DFT results

## CdI2-type magnesium dichloride
PBE+D3(BJ) results
V/N: 22.1 Å3/atom
lab value: volume 22.68 Å³/atom (diffraction)

## ZnCl$_2$ (zinc dichloride), sheet, -1% in-plane biaxial strain
revPBE results
computed smallest direct gap: 4.656 eV

## ZrPtSi (zirconium platinum silicide) (space group F$\bar{4}$3m)
DFT-HSE06 results
computed energy band gap: 1.81 eV

## Cs2FCl (space group R-3m), +2.4% biaxial strain in the (0001) plane, other dimensions held
DFT-PBEsol results
strain energy: 4.364 meV per atom
average in-plane stress (σ$_{xx}$ + σ$_{yy}$)/2 (tensile > 0): 0.867 GPa

## MoHf$_2$C$_3$ (molybdenum hafnium carbide) (space group P6$_3$mc)
PET-OMat-S (machine-learned potential) results
lowest zone-centre optic mode frequency (negative when imaginary): 47.92 cm⁻¹

## Mg$_2$ZnO$_3$ (magnesium zinc oxide) (space group P$\bar{3}$m1)
DFT (LDA) results
effective mass of electrons: 0.33 m0

## Y2GaN3 (space group I4/mmm), on the lattice of Y2InN3
PET-OMat-S (machine-learned potential) results
Hill shear modulus: 83.32 GPa
Hill-averaged Young's modulus: 195.2 GPa
elastic constant C$_{11}$: 246.2 GPa
elastic constant C$_{12}$: 12.93 GPa
elastic constant C$_{13}$: 60.24 GPa
elastic constant C$_{33}$: 142.5 GPa

## HfTa$_2$C$_3$ (hafnium tantalum carbide) (space group Cmcm)
DFT (LDA) results
ΔH$_f$: -0.82 eV atom⁻¹

## AlBAs$_2$ (space group R3m), uniaxial [1$\bar{1}$00] strain of +3.6%
DFT-PBE results
strain energy: 9.888 meV per atom
applied uniaxial stress (σ > 0 for tension): 4.593 GPa

## Pt$_6$ZnSi (platinum zinc silicide) (space group P4/mmm)
DFT-PBE results
ΔH$_f$: -0.35 eV atom⁻¹

## Sc2In (space group P63/mmc), +1% biaxial strain in the (11-20) plane
DFT-PBE results
computed energy band gap: 0.00 eV

## Ta$_2$VC$_3$ (tantalum vanadium carbide) (space group Immm), -2.4% (001) biaxial strain
DFT-PBE results
D(E) averaged from about 0.2 eV below to about 0.2 eV above E$_F$: 0.421 states/eV per atom
strain energy: 26.99 meV per atom
average in-plane stress (σ$_{xx}$ + σ$_{yy}$)/2 (tensile > 0): -16.87 GPa

## intermetallic Al$_2$Ir (space group P4/mmm)
WC results
remark: doubtful: it includes the strain energy of another functional's geometry
ΔH$_f$: -0.64 eV atom⁻¹

## Sc6GaN7 (space group Immm), +1% biaxial strain in the (001) plane
DFT-PBEsol results
unit-cell parameter a: 3.174 Å
cell length b: 4.511 Å
c: 21.79 Å
density: 4.659 g/cm3
mean nearest-neighbor separation: 2.214 Å
distance from gallium to the closest atom in its first coordination shell: 2.180 Å

## KBiTi$_2$O$_6$ (potassium bismuth titanium oxide) (space group Amm2)
DFT-PBE results
computed energy band gap: 2.53 eV
lab value: K0.5Bi0.5TiO3 (alloy, P4mm): optical gap 3.01 eV (ceramic, direct-gap Tauc plot, UV-visible Tauc plot)

## GaN (gallium(III) nitride) (space group P$\bar{6}$m2)
B3LYP results
computed energy band gap: 2.90 eV
lab value: GaN (wurtzite, P63mc): band gap 3.4 eV (optical)